Fe14CoNi (space group I4/mmm)
functional: PBEsol+SOC
electronic density of states near the Fermi level (within about 0.4 eV): 0.945 states/eV per atom
largest local magnetic moment (spin contribution): 2.411 μB
max. abs. orbital moment on a single atom: 0.073 μB

BaKP (space group F-43m, No. 216), +2.4% biaxial strain in the (110) plane
functional: PET-MAD-S 1.6 (machine-learned potential)
energy difference ΔE with respect to the unstrained lattice: 5.569 meV atom⁻¹
half-trace of the in-plane stress tensor (compression negative): 1.002 GPa

CaF2 (space group P63/mmc, No. 194), at 12 GPa
functional: HSE
cell volume per atom: 10.8 Å³ per atom
measured: CaF2 (Fm-3m) at ambient pressure: volume = 13.59 Å³/atom (298 K, diffraction)

triclinic NbS3, +3% shear strain between [100] and [010]
functional: LDA
computed Eg^dir: 0.628 eV
measured: unstrained NbS3 (type II, P21/m): band gap = 0.38 eV (Peierls (CDW) gap 2Δ, below the Peierls transition, resistivity)

FeAgS2 (space group I-4, No. 82)
functional: r²SCAN
computed Eg^dir: 1.076 eV

wurtzite SiGe (space group P63mc)
functional: GGA-PBEsol
cell volume per atom: 21.2 Å³ per atom

Ir4Bi4TeS3 (space group R3)
functional: MACE-MPA-0+D3(BJ) (machine-learned potential)
cell volume per atom: 20.5 Å³ per atom

Ir2USi2 (space group P4/nmm, No. 129)
functional: HSE
remark: not the ground state
net magnetization: 0.47 Bohr magnetons per atom

Ag8Si (space group I4/mmm, No. 139)
functional: GFN1-xTB (tight binding)
Hill-averaged shear modulus GH: 19.17 GPa
Young's modulus (Voigt–Reuss–Hill average): 54.54 GPa
elastic tensor component C11: 146.9 GPa
elastic tensor component C12: 95.52 GPa
elastic tensor component C13: 109.0 GPa
elastic tensor component C33: 131.7 GPa

Tl4Sc2InLuSe8 (space group C2/m, No. 12)
functional: LDA
computed band gap: 0.00 eV

CuAg2PS4 (space group I-42m, No. 121)
functional: r²SCAN
conduction-band effective mass: 0.24 m_e

Sn3GePb10 (space group R3m, No. 160)
functional: r²SCAN
electronic density of states near the Fermi level (within about 0.4 eV): 0.238 states/eV per atom

Cu7Nb (space group Fm-3m, No. 225), +1.6% biaxial strain in the (001) plane
functional: OFR2
remark: doubtful
net magnetization: 0.21 Bohr magnetons per atom

ZnFeTa2 (space group P4/mmm, No. 123)
functional: GGA-PBEsol
electronic density of states near the Fermi level (within about 0.2 eV): 0.801 states/eV per atom
mean Fermi velocity ⟨vF⟩: 3.117 10⁵ m/s
Hill-averaged shear modulus GH: 83.16 GPa
Young's modulus (Voigt–Reuss–Hill average): 219.1 GPa
elastic tensor component C11: 332.9 GPa
elastic tensor component C12: 140.1 GPa

FeLa2O4 (space group Fmmm, No. 69)
functional: CHGNet 0.3.0 (machine-learned potential)
θD from the mean sound velocity: 345.3 K

In2AgLiSe4 (space group I-4, No. 82), +2% biaxial strain in the (100) plane, other dimensions held
functional: HSE
conduction-band effective mass: 0.17 m_e

Ru2TaZrBa4O12 (space group R-3m, No. 166), -1% biaxial strain in the (0001) plane
functional: r²SCAN
cell parameter a: 5.822 angstrom
c: 28.89 angstrom
density: 7.143 g/cm³
average nearest-neighbor distance: 2.168 angstrom
d_min(Ta–first shell): 2.008 angstrom
distance from Ta to its farthest first-shell neighbor: 2.008 angstrom

LuLiF4 (space group I41/a, No. 88), started as I41/a
functional: r²SCAN
remark: doubtful: it includes the strain energy of another functional's geometry
formation energy: -3.99 eV per atom

Sr2Ag2PSb (space group P-6m2)
functional: HSE12
elastic tensor component C44: 27.31 GPa
Poisson's ratio from the Hill-averaged bulk and shear moduli: 0.242
longitudinal acoustic velocity (polycrystalline average): 4.041 km/s
S-wave velocity of the polycrystalline material: 2.358 km/s
θD from the mean sound velocity: 262.4 K

ZrTi3C4 (space group Cmmm, No. 65)
functional: MACE-MPA-0 (machine-learned potential)
cell volume per atom: 11.0 Å³ per atom

TaHfS2Se2, 2D sheet
functional: GGA-PBEsol
electronic density of states near the Fermi level (within about 0.2 eV): 0.320 states/eV per atom

SnGeO4, 2D sheet
functional: r²SCAN
E_vac − E_CBM: 5.21 eV

GePb3 (space group Pmmn, No. 59)
functional: LDA
electronic density of states near the Fermi level (within about 0.2 eV): 0.258 states/eV per atom

Sn2Co2Ca (space group I4/mmm, No. 139)
functional: PBEsol+DMFT
long-time d-shell moment in the paramagnet (maximum over sites): 0.242 μB
maximum equal-time d-shell moment: 1.420 μB
mass enhancement factor: 1.460